Simulation summary

[DFT-PBEsol] orthorhombic Pt3Ag (Cmmm), ε_[001] = -1%, uniaxial (remark: doubtful): avg. Fermi velocity v_F = 4.644 10⁵ m/s
[DFT-PBEsol] orthorhombic WAl3N2 (Imm2) (remark: doubtful: it includes the strain energy of another functional's geometry): E_form = -0.27 eV per atom
[DFT (LDA)] cubic ordered In0.75Ga0.25P (I-43m): average volume per atom = 18.8 Å³ per atom
[PET-OMAD-S+D3(BJ) (machine-learned potential)] rhombohedral Bi2Te2S (R-3m) (remark: without LO-TO splitting): highest Γ-point phonon frequency = 205 cm-1
[PET-OMat-S (machine-learned potential)] matlockite (PbFCl), at 1 GPa: average volume per atom = 20.7 Å³ per atom [measured: PbFCl (P4/nmm) at ambient pressure: volume = 20.32 Å³/atom (diffraction)]
[DFT-r2SCAN] orthorhombic CaTiO3 (Pnma), ε_biax = +2% in the (001) plane, all other strains zero: elastic strain energy = 11.35 meV per atom, direction-averaged in-plane stress σ_ip (positive for tension) = 8.210 GPa
[PET-MAD-S 1.6 (machine-learned potential)] orthorhombic YAuS2O8 (Amm2), at 10 GPa: average volume per atom = 11.6 Å³ per atom
[DFT-PBEsol] rhombohedral SrAl2ZrO6 (R32) (remark: doubtful: it includes the strain energy of another functional's geometry): E_form = -3.09 eV per atom